Computed values

Q: What does DFT-r2SCAN give for the (100) surface of HfThSi2O8 (I-4m2) (3.4 Å film)?
A: The calculated smallest direct gap is 4.335 eV.

Experiment gives GeO2 (P3221) a = 4.97, c = 5.65 Å (low-quartz structure, hexagonal) and a density of 4.228 g/cm³ (hexagonal, α-quartz type).
Task: estimate the DFT (LDA) result for hexagonal GeO2.
Answer: lattice constant a 4.889 Å, lattice constant c 5.626 Å, density 4.476 g/cm³, mean distance to the nearest neighbour 1.741 Å and shortest distance between two atoms 1.741 Å

Q: What does DFT-PBE give for the Ni(001) surface (Fm-3m) (film 21.1 angstroms in thickness)?
A: The spin polarisation near the Fermi level is -80.78 % and the largest spin moment on one atom is 0.760 μB.

In the lab, Na2 O4 Se1 (Fddd) shows a formation enthalpy of -1069 kJ/mol (298 K).
Task: estimate the DFT-PBE result for Na2 O4 Se1 (Fddd).
Answer: formation energy -1.37 eV per atom

Task: estimate the DFT-PBEsol result for the orthorhombic Ag3Sn(100) surface (film 7.2 angstroms in thickness).
Answer: mean distance to the nearest neighbour 2.913 Å, distance between the film's outermost nuclei 5.047 Å and shortest distance between two atoms 2.850 Å

Q: What does r²SCAN+rVV10 give for a 2D form of Mo1 O4 W1 (Cm) (1L)?
A: The electron affinity is 5.64 eV.

Task: estimate the DFT-PBEsol result for zinc-blende AlSb.
Answer: highest zone-centre vibration of the computed cell 336.0 cm⁻¹

Task: estimate the rev-vdW-DF2 result for a neutral Mg-on-Cd antisite defect in Cd1 Mg1 S1 Se1 (P3m1) (36-site supercell, all Δμ = 0 relative to the elemental phases) (remark: doubtful: it includes the strain energy of another functional's geometry).
Answer: formation energy -1.60 eV

Measurements on Al2 O5 Si1 (Pnnm) find a formation enthalpy of -2590 kJ/mol, or -3.355 eV/atom (298.15 K, solution calorimetry and heat capacities).
Task: estimate the SevenNet-0+D3(BJ) (machine-learned potential) result for Al2 O5 Si1 (Pnnm).
Answer: formation energy -3.02 eV per atom

Q: What does DFT-PBEsol give for the (110) surface of Si2N2O (Cmc21) (14.1 Å film)?
A: The mean distance to the nearest neighbour is 1.659 Å, the distance between the film's outermost nuclei is 12.51 Å and the shortest distance between two atoms is 1.606 Å.

In the lab, CoSi (P213) shows a work function of 4.87 eV (polycrystal).
Task: estimate the DFT-PBE result for the B20 CoSi(001) surface (P2_13) (film 11.1 angstroms in thickness).
Answer: work function 4.51 eV

Task: estimate the PET-OMat-S (machine-learned potential) result for PdNiGe2 (Pmm2).
Answer: volume 14.7 Å³ per atom

Q: What does DFT-HSE06 give for a 2D form of S1 Te3 Ti2 (remark: doubtful)?
A: The ionization potential is 5.00 eV.

Q: What does DFT-r2SCAN give for the Ir1 Sb1 Te1(100) surface (Pca2_1) (film 9.6 angstroms in thickness)?
A: The electron affinity is 4.65 eV.

Q: What does DFT-r2SCAN give for S at the N position (next to 1 In and 3 Sc) in In1 N2 Sc1 (Pmn2_1) (1 in every 16 substituted)?
A: The substitution energy is 0.57 eV.

Task: estimate the DFT-PBE result for Fe4 Hf1 Zr1 (P-6m2).
Answer: calculated band gap 0.00 eV

Task: estimate the r²SCAN+D3(BJ) result for Mg1 O6 Sn5 (Pmm2).
Answer: calculated smallest direct gap 1.833 eV

Task: estimate the DFT-PBE result for a neutral Ba self-interstitial in Ba2 Ge1 Si1 (Amm2) (28-site supercell, all Δμ = 0 relative to the elemental phases) (remark: doubtful: it includes the strain energy of another functional's geometry).
Answer: formation energy 3.16 eV

Q: What does DFT (LDA) give for the (100) surface of Pb2SSe (P4/nmm) (8.5 Å film)?
A: The electron affinity is 3.75 eV.

Task: estimate the PET-OMat-S (machine-learned potential) result for Be2Zn4Te2SSe3 (Cm).
Answer: bulk modulus 55 GPa

Task: estimate the PET-OMat-S (machine-learned potential) result for Re1 Si4 V1 (C2/m) (remark: without LO-TO splitting).
Answer: highest zone-center phonon frequency 455 cm⁻¹

When ErP (Fm-3m) is measured, the ordered moment is 5.7 μB (powder, for Er, neutron diffraction).
Q: What does DFT-r2SCAN give for NaCl-type ErP?
A: The largest spin moment on one atom is 2.860 μB.

Task: estimate the DFT (LDA) result for the Cd1 Se1 Te1 Zn1(11-20) surface (R3m) (film 12.7 angstroms in thickness).
Answer: surface energy 0.25 J/m²

Q: What does DFT-PBEsol give for a sheet of GeS?
A: The ionization potential is 5.01 eV.

Task: estimate the DFT-PBEsol result for As at the Ge position (site 2 of 5) in Ge5 Si2 Sn3 (R3m) (with 20% arsenic).
Answer: lattice constant a 4.244 Å, lattice constant c 49.82 Å, mean distance from the doped site to its 4 nearest neighbours 2.500 Å and change in volume per atom 1.140 %

As measured, bulk CuCl (zincblende, F-43m) has a band gap of 3.4 eV.
Q: What does DFT-PBE give for the (110) surface of zinc-blende CuCl (F-43m) (9.6 Å film)?
A: The calculated smallest direct gap is 1.092 eV.

Task: estimate the DFT-PBE result for the Ru2 Ta1 Ti1(110) surface (Fm-3m) (film 6.6 angstroms in thickness) (remark: doubtful).
Answer: density of states within about 0.2 eV of the Fermi level 0.768 states/eV per atom

Q: What does DFT-PBEsol give for Ba1 F4 Sr1 (R-3m)?
A: The volume is 17.7 Å³ per atom.

Q: What does RPBE give for the Hf1 O4 Sn1(010) surface (P2_1/m) (film 6.9 angstroms in thickness)?
A: The ionization potential is 6.55 eV.

Q: What does DFT-PBE give for Pb substituting for Ta in Ta2NbC3 (P-3m1) (1 in 8)?
A: The density of states within about 0.4 eV of the Fermi level is 0.309 states/eV per atom.

Experimentally, B1 N1 (hexagonal (layered), P63/mmc) has a smallest direct gap of 6.42 eV (film, 300 K, photocurrent excitation spectroscopy).
Task: estimate the rev-vdW-DF2 result for a 2D form of B1 N1 (P-6m2) (3-layer).
Answer: calculated smallest direct gap 4.529 eV

Task: estimate the PET-MAD-S 1.6 (machine-learned potential) result for Al3InAs4 (P-43m).
Answer: bulk modulus 64 GPa